When a sheet of WMoS2Se2 (space group Pmc21) (1 layer) is calculated with vdW-DF3-opt2, the ionization potential is 5.78 eV. We ran DFT-PBEsol on the (001) surface of Cs2AgCl (space group Cmcm) (4.9 Å film) and found that its ionization potential is 2.48 eV. We ran r2SCAN+D3(BJ) on a sheet of ZrS2 (space group R-3m) (2 layers) and found that its ionization potential is 6.77 eV. As measured, ZrS2 (P-3m1) has an ionisation energy of 6.9 eV (single crystal, (001) face, photoemission threshold). We ran HISS on a (010)-cut slab of SiS2 (about 12 Å thick) and found that its ionization potential is 7.80 eV.